DFT results

1. silicon carbide in C2/m, neutral missing Si atom (4-fold site), supercell of 48 atoms, under silicon-rich conditions: WC (remark: doubtful: it includes the strain energy of another functional's geometry) formation energy 2.4 eV
2. CoRh3Ag2Cu2 in P1: PBEsol formation energy 0.2 eV per atom
3. silver indium sulfide in Pna21, (010) face, 16.3-Å-thick slab: WC ionization energy 5.8 eV
4. NiCu2Al3 in P-3m1, (10-10) face, 10.7-Å-thick slab: optB86b-vdW work function 4.6 eV
5. AsPN2F4 in Cm, O substituting for N (site 1 of 2), 1 in 6: HSE06@PBE computed widest gap near the Fermi level 2.978 eV, computed gap between filled and empty levels 1.859 eV, net spin moment of the cell 1 μB, largest spin moment on one atom 0.210 μB
6. ScTi3N4 in Pm-3m, Al substituting for Ti, 1 in 12: PBE substitution energy 1.7 eV
7. ε-FeSi in P213, (001) surface, 8.8 Å film: PBE (remark: doubtful) work function 4.6 eV
8. Mg2NiZnSn2 in R3m, (11-20) face, 6.5-Å-thick slab: PBEsol computed band gap 0.0 eV
9. Ti4Nb3Al9 in P4/mmm, Ti-site vanadium (site 2 of 3), sublattice concentration 1/8: optB88-vdW density of states within about 0.4 eV of the Fermi level 0.630 states/eV per atom
10. ordered Sn0.25Si0.25Ge0.5 in I-42d, (110) face, 4.2 Å slab, dangling bonds saturated with H: HSE06@PBE computed band gap 2.4 eV
11. ferroselite (iron diselenide), (010) face, 14.5-Å-thick slab: PET-OMat-S (machine-learned potential) surface energy 0.8 J/m²
12. CrFe2 in Fmmm: MEAM (force field) (remark: not the ground state) lowest optical phonon at the zone centre (negative if imaginary) 99.74 cm⁻¹
13. Ga2Al4AsP2Sb3 in Pm: PET-OMat-S (machine-learned potential) formation energy -0.3 eV per atom
14. K2PtC2, (11-20) film, about 10 Å thick (on the ordered crystal's own axes), with Rb for the outermost K: PBEsol mean distance to the nearest neighbour 2.045 Å, height between the outermost atoms 8.024 Å, distance from a replaced site to the nearest atom of the rest of the film 2.834 Å
15. Ti4C3 in R-3m, C-site P (6-fold site), sublattice concentration 1/12: PBE lattice constant a 3.580 Å, lattice constant c 24.78 Å, mean distance from the doped site to its 6 nearest neighbours 2.441 Å, change in volume per atom 3.069 %
16. ordered Ga0.5Al0.5InO3 in R3: PBEsol mean electronic relative permittivity 4.441, long-wavelength refractive index (mean over directions) 2.107, birefringence (extraordinary less ordinary index) -0.061
17. ordered W0.5Mo0.5O3 in Amm2, ultrathin sheet, 2 layers thick: LAK (remark: doubtful) electron affinity 8.9 eV
18. PtTe in R-3m, Te-site Sb, +1% biaxial strain in the (0001) plane, 1/14 doping: MS2 density of states within about 0.4 eV of the Fermi level 0.438 states/eV per atom
19. InPb4Te5 in I4/mmm: AM05 (remark: doubtful: it includes the strain energy of another functional's geometry) formation energy -0.4 eV per atom
20. kochkarite (PbBi4Te7), neutral missing Bi atom (site 2 of 2), periodic cell with 36 atoms: LDA (remark: doubtful: the moment doesn't fit the electron count, so bands are partly filled on this k-mesh) computed widest gap near the Fermi level 0.519 eV, computed gap between filled and empty levels 0.000 eV; vs lab value: undoped PbBi4Te7 (P-3m1): band gap = 0.2 eV
21. sphalerite-type cadmium telluride, (110) face, 9.4-Å-thick slab: revPBE ionization energy 5.2 eV; vs lab value: ionisation energy = 5.8 eV ((110) face)
22. Ni3Cd3S4 in Pm: optB88-vdW (remark: doubtful) density of states within about 0.4 eV of the Fermi level 0.355 states/eV per atom
23. rock-salt zinc oxide: PBEsol longitudinal speed of sound in a polycrystal 6.061 km/s, transverse speed of sound in a polycrystal 3.013 km/s, elastic Debye temperature 474.6 K; vs lab value: ZnO (P63mc): longitudinal speed of sound = 6.33 km/s, transverse speed of sound = 2.86 km/s (298 K); ZnO (wurtzite, P63mc): Debye temperature = 416 K (calorimetric, low-temperature limit)
24. Cu2H in C2/m, neutral B at an interstitial site, supercell of 36 atoms, under hydrogen-rich conditions: MACE-MPA-0 (machine-learned potential) formation energy 2.3 eV
25. Al4P2AsSb in R3m, (11-20) surface, 10.1 Å film: PBE electron affinity 4.5 eV
26. TiCd in P4/nmm, Pb substituting for Cd, 25% Pb: PBEsol lattice constant a 2.933 Å, lattice constant c 8.932 Å, mean distance from the doped site to its 12 nearest neighbours 3.099 Å, change in volume per atom 5.667 %
27. ordered Ga0.5Al0.5N, (11-20)-oriented slab, thickness ~8 Å, In replacing the outermost Al atoms: HSE06@PBE electron affinity 3.8 eV
28. ordered Hf0.5Ti0.5O2, (100)-oriented slab, thickness: approx. 12 Å, indexing: ordered cell, substitution: Se for outermost O: PBEsol electron affinity 4.7 eV
29. AuAg9In2 in P4/mmm, neutral antisite In on the Ag sublattice (site 2 of 4), 24-site supercell, all Δμ = 0 relative to the elemental phases: MACE-MPA-0 (machine-learned potential) formation energy 0.2 eV
30. ordered Zn0.5Cd0.5Al2O4 in F-43m: SevenNet-0 (machine-learned potential) volume 10 Å³ per atom
31. NbPS in Immm, (001) face, 12.0-Å-thick slab: r²SCAN work function 5.3 eV
32. SnZnSe2 in R3m, sheet, 3 layers: PBE+D3(BJ) cleavage energy 0.4 J/m²